{"formula": "CrMnF4", "sg": "I4/mcm", "xc": "r2SCAN+rVV10", "largest local moment [μB]": 4.37, "magnetic polarization J [T]": 0.17, "E(lowest non-FM order) − E(FM) [meV per magnetic atom]": -10}
{"formula": "CrMnSr2O6", "sg": "I4/mmm", "xc": "r2SCAN+U", "largest local moment [μB]": 2.46, "magnetic polarization J [T]": 0.11, "E(lowest non-FM order) − E(FM) [meV per magnetic atom]": -112.3}
{"formula": "LiCrTiO4", "sg": "P-4m2", "xc": "r2SCAN+U", "largest local moment [μB]": 2.38, "magnetic polarization J [T]": 0.00, "E(lowest non-FM order) − E(FM) [meV per magnetic atom]": -27}
{"formula": "orthorhombic Co2C", "sg": "Pnnm", "xc": "PBE", "largest local moment [μB]": 0.96, "magnetic polarization J [T]": 0.83}
{"formula": "RbFe2O4H", "sg": "Ama2", "xc": "PBE", "largest local moment [μB]": 3.14, "magnetic polarization J [T]": 0.00, "E(lowest non-FM order) − E(FM) [meV per magnetic atom]": -664}
{"formula": "ZnMnSrAs2", "sg": "P-3m1", "xc": "r2SCAN+rVV10", "largest local moment [μB]": 4.03, "magnetic polarization J [T]": 0.00, "E(lowest non-FM order) − E(FM) [meV per magnetic atom]": -322}
{"formula": "CrV4O4F2", "sg": "P2/m", "xc": "r2SCAN+U", "largest local moment [μB]": 3.04, "magnetic polarization J [T]": 0.00, "E(lowest non-FM order) − E(FM) [meV per magnetic atom]": -230}
{"formula": "Fe3Te", "sg": "P4/nmm", "xc": "r2SCAN+rVV10", "remark": "the magnetic order is undecided", "largest local moment [μB]": 3.07, "magnetic polarization J [T]": 0.00, "unsigned degree of spin polarisation at EF [%]": 0.0, "E(lowest non-FM order) − E(FM) [meV per magnetic atom]": -1}
{"formula": "Mn3P2", "sg": "P4_2/nmc", "xc": "r2SCAN", "largest local moment [μB]": 4.11, "magnetic polarization J [T]": 0.00, "E(lowest non-FM order) − E(FM) [meV per magnetic atom]": -263.7}
{"formula": "Co2NiNaO6", "sg": "C2/m", "xc": "r2SCAN", "remark": "the magnetic order is undecided", "largest local moment [μB]": 0.43, "magnetic polarization J [T]": 0.10, "unsigned degree of spin polarisation at EF [%]": 100, "E(lowest non-FM order) − E(FM) [meV per magnetic atom]": 0.0}
{"formula": "NiMnO4H2", "sg": "P2_1", "xc": "r2SCAN+U", "largest local moment [μB]": 2.55, "magnetic polarization J [T]": 0.00, "E(lowest non-FM order) − E(FM) [meV per magnetic atom]": -10}
{"formula": "Gd2NI3", "sg": "C2/m", "xc": "r2SCAN+rVV10", "largest local moment [μB]": 6.90, "magnetic polarization J [T]": 0.00}
{"formula": "PtMnP", "sg": "Pnma", "xc": "r2SCAN", "largest local moment [μB]": 3.94, "magnetic polarization J [T]": 1.05, "unsigned degree of spin polarisation at EF [%]": 77, "E(lowest non-FM order) − E(FM) [meV per magnetic atom]": 37}
{"formula": "InOsO4", "sg": "P21/c", "xc": "r2SCAN", "largest local moment [μB]": 1.20, "magnetic polarization J [T]": 0.00, "E(lowest non-FM order) − E(FM) [meV per magnetic atom]": -182}
{"formula": "WFeHg2O6", "sg": "C2/m", "xc": "r2SCAN+U", "largest local moment [μB]": 3.73, "magnetic polarization J [T]": 0.00, "E(lowest non-FM order) − E(FM) [meV per magnetic atom]": -6.9}
{"formula": "CoGeAs", "sg": "Pmn2_1", "xc": "r2SCAN", "remark": "the magnetic order is undecided", "largest local moment [μB]": 0.34, "magnetic polarization J [T]": 0.06, "unsigned degree of spin polarisation at EF [%]": 18, "E(lowest non-FM order) − E(FM) [meV per magnetic atom]": 1}
{"formula": "Bi2Mn2Ba", "sg": "Pnma", "xc": "r2SCAN+rVV10", "largest local moment [μB]": 4.26, "magnetic polarization J [T]": 0.00, "E(lowest non-FM order) − E(FM) [meV per magnetic atom]": -196, "observed": "Bi2Mn2Ba (ThCr2Si2-type, I4/mmm): ordered moment = 3.83 μB (single crystal, for Mn, 4 K, single-crystal neutron diffraction)"}
{"formula": "CrCaLiF6", "sg": "P-31c", "xc": "r2SCAN", "remark": "the magnetic order is undecided", "largest local moment [μB]": 2.40, "magnetic polarization J [T]": 0.32, "E(lowest non-FM order) − E(FM) [meV per magnetic atom]": 0.0}
{"formula": "Al3CdLa2", "sg": "Pmm2", "xc": "r2SCAN", "largest local moment [μB]": 0.21, "magnetic polarization J [T]": 0.08, "unsigned degree of spin polarisation at EF [%]": 27, "E(lowest non-FM order) − E(FM) [meV per magnetic atom]": 6}
{"formula": "MnMg2O4", "sg": "P4_122", "xc": "r2SCAN+U", "remark": "the magnetic order is undecided", "largest local moment [μB]": 2.62, "magnetic polarization J [T]": 0.49, "E(lowest non-FM order) − E(FM) [meV per magnetic atom]": 0.0}
{"formula": "NiAs-type MnSe", "xc": "HSE06", "largest local moment [μB]": 4.47, "magnetic polarization J [T]": 0.00, "E(lowest non-FM order) − E(FM) [meV per magnetic atom]": -123}
{"formula": "Mn3BaO4", "sg": "P2_1/m", "xc": "r2SCAN+U", "largest local moment [μB]": 3.97, "magnetic polarization J [T]": 0.48, "E(lowest non-FM order) − E(FM) [meV per magnetic atom]": -126.2}
{"formula": "ReCr3B2", "sg": "Fdd2", "xc": "r2SCAN", "largest local moment [μB]": 1.15, "magnetic polarization J [T]": 0.00, "unsigned degree of spin polarisation at EF [%]": 0.0, "E(lowest non-FM order) − E(FM) [meV per magnetic atom]": -12}
{"formula": "Mn4BaGeSe3", "sg": "Amm2", "xc": "r2SCAN", "largest local moment [μB]": 4.33, "magnetic polarization J [T]": 0.91}